First-principles data

Task: estimate the vdW-DF-cx result for titanium cobalt platinum silicide (Ti₂CoPtSi₂) in R3m (cell parameters taken from Ti₂CoNiSi₂).
Answer: calculated band gap 0.0 eV

Q: What does MACE-MPA-0 (machine-learned potential) give for intermetallic Rh₃NiGa₂ in P3̄m1 ([11̄00] axis strained by -3%, remaining dimensions unchanged)?
A: The energy relative to the unstrained cell is 12.89 meV/atom and the uniaxial stress, positive in tension is -10.86 GPa.

Task: estimate the r2SCAN result for CdPbSeTe in P4/nmm.
Answer: formation energy -0.5 eV per atom

Q: What does ωB97X give for copper cadmium mercury chloride (Cu₄CdHgCl₈) in Amm2?
A: The calculated smallest direct gap is 6.824 eV.

Q: What does AK13 give for PbHg₂S₂Se in C2 (cell parameters taken from CdHg₂S₂Se)?
A: The hole mass (harmonic mean over directions) is 0.573 m_e.

Task: estimate the PBEsol result for Au2ZnSiSeTe3 in P1.
Answer: density 7.028 g/cm³, mean distance to the nearest neighbour 2.505 Å, lattice constant a 7.117 Å, lattice constant b 7.147 Å, lattice constant c 9.075 Å and mean distance from the Zn site to its first shell of neighbours 2.890 Å

Task: estimate the mBEEF result for YCuS2 in R-3m.
Answer: mean electron effective mass 0.75 electron masses

Task: estimate the r2SCAN result for lanthanum titanium aluminum oxide (La₃TiAl₂O₉) in P3̄m1 (+3% (112̄0) biaxial strain).
Answer: volume 12 Å³ per atom

Q: What does r²SCAN+rVV10 give for Pd3Ni3Ag2AuGa6 in R3?
A: The formation energy is -0.3 eV per atom.

Task: estimate the LDA result for lead tin mercury sulfide (Pb₃SnHgS₅) in R3m (remark: doubtful: the gap is so narrow that the bands may be inverted).
Answer: hole mass (harmonic mean over directions) 0.216 m_e

Q: What does LDA give for cobalt copper oxide (CoCuO₄) in I4₁md (cell parameters taken from IrCuO₄)?
A: The net magnetic moment is 0.4 μB per atom.

Q: What does PET-OMat-S (machine-learned potential) give for tantalum nickel silicide (TaNi₆Si) in P4/mmm?
A: The bulk modulus is 219 GPa.

Task: estimate the r²SCAN+D3(BJ) result for CAuClSe in Cmcm (-0.5% biaxial strain in the (010) plane).
Answer: hole mass (harmonic mean over directions) 1.120 m_e

Q: What does r2SCAN give for Cd₃Zn₄SSe₆ in Cm (-0.75% [010] uniaxial strain)?
A: The hole mass (harmonic mean over directions) is 0.295 m_e, the energy relative to the unstrained cell is 0.342 meV/atom and the uniaxial stress, positive in tension is -0.490 GPa.

Q: What does N12-SX give for Cu3AuS2 in R32?
A: The calculated band gap is 1.9 eV.

Q: What does r²SCAN+D3(BJ) give for C₂₀H₂₀S₂ in P1̄ (at p = 2 GPa) (remark: doubtful)?
A: The hole mass (harmonic mean over directions) is 2.167 m_e.

Task: estimate the PBEsol result for mercury beryllium telluride (Hg₅Be₂Te₇) in R3̄m.
Answer: volume 25 Å³ per atom

Q: What does r²SCAN+D3(BJ) give for C16H2Br2F10N4 in P-1?
A: The volume is 12 Å³ per atom.
In the lab, C16H2Br2F10N4 (P-1) shows a volume of 12.45 Å³/atom (100 K, diffraction).

Q: What does HSE06+D3 give for SO₂ in Aea2?
A: The calculated smallest direct gap is 5.179 eV and the hole mass (harmonic mean over directions) is 2.058 m_e.

Task: estimate the MACE-MPA-0 (machine-learned potential) result for RuInS4 in P21/c.
Answer: volume 18 Å³ per atom

Task: estimate the SevenNet-l3i5 (machine-learned potential) result for A15 V₃Al ((001) in-plane biaxial strain of +1.5%, no out-of-plane cell relaxation).
Answer: energy relative to the unstrained cell -3.814 meV/atom and mean in-plane stress, positive in tension 1.002 GPa

Task: estimate the r²SCAN+rVV10 result for Zr₂Pt₂Se₅Te₃ in Pm.
Answer: shortest distance from Se to its first shell of neighbours 2.539 Å and longest distance from Se to its first shell of neighbours 2.809 Å

Q: What does PBEsol give for cesium barium iridium oxide (Cs₂BaIrO₄) in I4̄m2 (remark: not the ground state)?
A: The volume is 20 Å³ per atom.

Task: estimate the PBEsol+DMFT result for Mo6Co7 in R-3m (at 3 GPa).
Answer: largest lasting moment of a d shell in the paramagnet 0.467 μB, largest instantaneous moment of a d shell 1.778 μB and mass enhancement of the quasiparticles 1.381

Q: What does PBEsol give for potassium nickel oxide (K₄NiO₄) in C2/m (cell parameters taken from Rb₄NiO₄)?
A: The net magnetic moment is 0.2 μB per atom.

Task: estimate the PBEsol result for Cu₂AuInTiSe₄ in P4̄2m.
Answer: hole mass (harmonic mean over directions) 0.916 m_e

Task: estimate the r2SCAN result for B1 NbC (-1.6% (110) biaxial strain).
Answer: density 7.914 g/cm³, mean distance to the nearest neighbour 2.205 Å, shortest distance from Nb to its first shell of neighbours 2.205 Å, longest distance from Nb to its first shell of neighbours 2.235 Å and strain normal to the (110) plane 1.025 %
Experimentally, unstrained NbC (Fm-3m) has a density of 7.7 g/cm³.

Q: What does HSE12s give for BeCu₂GeS₄ in I4̄ (-1.5% (001) biaxial strain)?
A: The onset of strong absorption (10 per μm) is 3.231 eV, the reflectance at 589 nm is 21.76 %, the refractive index at 589 nm is 2.749, the extinction coefficient at 589 nm is 0.000, the refractive index at 193 nm is 2.815 and the extinction coefficient at 193 nm is 1.061.

Q: What does HSE06 give for Li in Im3̄m?
A: The density of states within about 0.2 eV of the Fermi level is 0.394 states/eV per atom and the mean Fermi velocity is 10.30 10⁵ m/s.

Task: estimate the MS1 result for Ta4AlW5 in P4/mmm (+2.4% biaxial strain in the (100) plane).
Answer: density of states within about 0.2 eV of the Fermi level 0.768 states/eV per atom

Task: estimate the HSE06 result for Sr2VNbO6 in C2/m (spins ferromagnetic).
Answer: net magnetic moment 0.2 μB per atom

Task: estimate the r2SCAN result for LiLa₂CuO₂S₂ in P4̄m2.
Answer: volume 17 Å³ per atom